Computed values

orthorhombic Ga2In3P3As2 in No. 44, (010) surface, 6.1 Å slab
functional: DFT (LDA)
ionization potential (IP): 5.12 eV

rhombohedral MgGeN2 in No. 160, (11-20) surface, 4.8 Å slab
functional: r²SCAN+D3(BJ)
ionization potential (IP): 5.31 eV

cubic KBH4 in No. 216, (110) surface, 4.7 Å slab
functional: RPBE+D3
ionization potential (IP): 6.67 eV

ZnTe in F-43m, (110) surface, 10.9 Å film
functional: rSCAN
ionization potential (IP): 5.52 eV
expt.: ionisation energy = 5.76 eV ((110) face)

Zn6P3I2Cl, ultrathin sheet
functional: DFT-PBEsol
remark: doubtful
ionization potential (IP): 3.88 eV

tetragonal SnSiO4 in No. 113, (100) surface, 9.1 Å slab
functional: SCAN
ionization potential (IP): 7.77 eV

trigonal InAl5Sb6 in No. 157, (10-10) surface, 6.5 Å slab
functional: DFT-HSE06
ionization potential (IP): 5.48 eV

rutile GeO2 in No. 136, (110) surface, 6.3 Å slab
functional: DFT-PBEsol
ionization potential (IP): 7.98 eV

β-Si3N4 in No. 176, (0001) surface, 5.8 Å slab
functional: DFT-PBEsol
ionization potential (IP): 6.22 eV

GaAl2P2As in Imm2, (010) surface, 5.9 Å film
functional: DFT-PBE
ionization potential (IP): 5.27 eV

tetragonal Bi2O2Se in No. 139, (101) surface, 11.1 Å slab
functional: DFT-PBE
ionization potential (IP): 4.50 eV
expt.: Bi2O2Se (I4/mmm): ionisation energy = 5.1 eV (n-type, valence band level)

NaLiNb2Br12 in Pc, sheet, 1 layer
functional: HSE06@PBE
ionization potential (IP): 7.45 eV